Calculated properties

At the r2SCAN meta-GGA level, BeSrNCl (Cmce, #64) shows a heat of formation of -1.84 eV atom⁻¹.
At the r2SCAN meta-GGA level, PuCaF5 (P4/mmm, #123) shows a heat of formation of -4.13 eV atom⁻¹.
According to r2SCAN meta-GGA, ReVMgO7 (P2_1, #4) has an average volume per atom of 17.1 A^3/atom.
At the r²SCAN+rVV10 level, VLaKO4 (P4/nmm, #129) shows a mass per unit volume of 4.84 g cm⁻³, an E_hull (compound itself excluded from the hull) of 100 meV per atom and a cohesive energy (E_coh) of 6.02 eV atom⁻¹.
At the r²SCAN+U level, CrF3 (P6/mmm) shows a heat of formation of -3.02 eV atom⁻¹. As measured, CrF3 (R-3c) has a formation enthalpy of -1173 kJ/mol (298 K).
At the DFT (PBE) level, Li4CuAlS4 (P21/m) shows a heat of formation of -1.13 eV atom⁻¹.
According to DFT (PBEsol), BaPtSbH (P3m1) has a mass per unit volume of 8.53 g cm⁻³ and a density of states at the Fermi energy of 0.42 per eV per atom.
According to r²SCAN+U, Fe3O4 (Pmma, #51) has an average volume per atom of 11.0 A^3/atom. When Fe3O4 (Fd-3m) is measured, the volume is 10.54 Å³/atom (12 K, diffraction).
At the r2SCAN meta-GGA level, Cr2Ba3O8 (R-3m, #166) shows an energy release (−ΔE) on reactive uptake of CO2 of 1.93 eV per molecule and a first-step CO2 uptake by mass of 11.4 %.
At the HSE06 hybrid DFT level, K2Ba2OTe2 (I4/mmm) shows a theoretical Eg of 2.58 eV.
At the r²SCAN+rVV10 level, SnHfSe3 (Pnma, #62) shows a mass per unit volume of 6.61 g cm⁻³, an E_hull (compound itself excluded from the hull) of 0 meV per atom and a cohesive energy (E_coh) of 4.77 eV atom⁻¹.
According to AFQMC on cohesion (with the RPA's size correction), HgTl2GeTe4 (I-42m, #121) has an AFQMC atomization energy per atom of 2.58 eV atom⁻¹ and a correlation fraction of the cohesive energy (E_coh^corr/E_coh) of 63 %.